Computed values

With DFT-PBEsol, we obtain for Cu3Ti (Pmmn) a volume of 12.4 Å³/atom. With PET-MAD-S 1.6 (machine-learned potential), we obtain for BaLiBiTe3 (P21/m) a volume of 35.2 Å³/atom. With PET-OMAD-S (machine-learned potential), we obtain for PbSn2MgTe4 (#25) a volume of 30.5 Å³/atom. With WC, we obtain for MgZrPd2 (P4/mmm) a volume of 17.1 Å³/atom. With DFT (LDA), we obtain for trizinc diarsenide (Zn3As2) (#164) a volume of 17.2 Å³/atom. In experiments on Zn3As2 (Pn-3m), the volume is 19.61 Å³/atom (diffraction). Calculations on MgCdSe2 (#115) with hybrid DFT (HSE06) yield a volume of 27.6 Å³/atom. With DFT (r2SCAN), we obtain for SbGaO3 (#221) a volume of 11.3 Å³/atom. Calculations on Ga4SiC4 (#186) with DFT-PBEsol yield a volume of 11.8 Å³/atom. With SevenNet-0 (machine-learned potential), we obtain for BaZn2O3 (Immm) a volume of 13.9 Å³/atom. With SevenNet-0 (machine-learned potential), we obtain for Ni2Co7 (#71) a volume of 10.8 Å³/atom. With DFT (r2SCAN), we obtain for TiZr6Bi (#143) a volume of 22.6 Å³/atom. With DFT-PBEsol, we obtain for RuPdNi2B2 (Fmm2) (-2.4% biaxial strain in the (010) plane) a volume of 9.7 Å³/atom. Calculations on Ta4CrW3N4 (#107) (ε_biax = +3% in the (001) plane) with MACE-MPA-0 (machine-learned potential) yield a volume of 12.5 Å³/atom. Calculations on LiO2 (Pa-3) (at 5 GPa) with DFT (r2SCAN) yield a volume of 8.4 Å³/atom. When LiO2 (Fm-3m) at ambient pressure is measured, the volume is 8.59 Å³/atom (diffraction). With DFT-PBEsol, we obtain for Hf4MnFe3 (P4/mmm) (at 8 GPa) a volume of 14.3 Å³/atom. With SevenNet-l3i5 (machine-learned potential), we obtain for FeCo3Pd4Ni6 (#6) a volume of 12.6 Å³/atom. With PET-OMAD-S (machine-learned potential), we obtain for SnPtS2Te2 (Imm2) (-2% uniaxial strain along [010]) a volume of 25.2 Å³/atom. With r²SCAN+D3(BJ), we obtain for C10H34N4Na2O22P4 (P-1) a volume of 8.7 Å³/atom. In experiments on it, the volume is 8.98 Å³/atom (193 K, diffraction). Calculations on Au3Al (#139) with PET-OMAD-S (machine-learned potential) yield a volume of 16.3 Å³/atom. Calculations on MgIn2Ga (#119) with DFT (r2SCAN) yield a volume of 22.3 Å³/atom. With rev-vdW-DF2, we obtain for LaFCl2 (P63/mmc) a volume of 23.9 Å³/atom. Calculations on lithium metaaluminate (LiAlO2) (#194) with PET-MAD-S 1.6+D3(BJ) (machine-learned potential) yield a volume of 9.6 Å³/atom. In experiments on LiAlO2 (P41212), the volume is 10.52 Å³/atom (diffraction). Calculations on Mg3Y3Au2Cu (#189) with DFT (r2SCAN) yield a volume of 22.2 Å³/atom. Calculations on Sb3Ga3N5As (#156) (ε_biax = +0.5% in the (0001) plane) with r²SCAN+D3(BJ) yield a volume of 17.5 Å³/atom.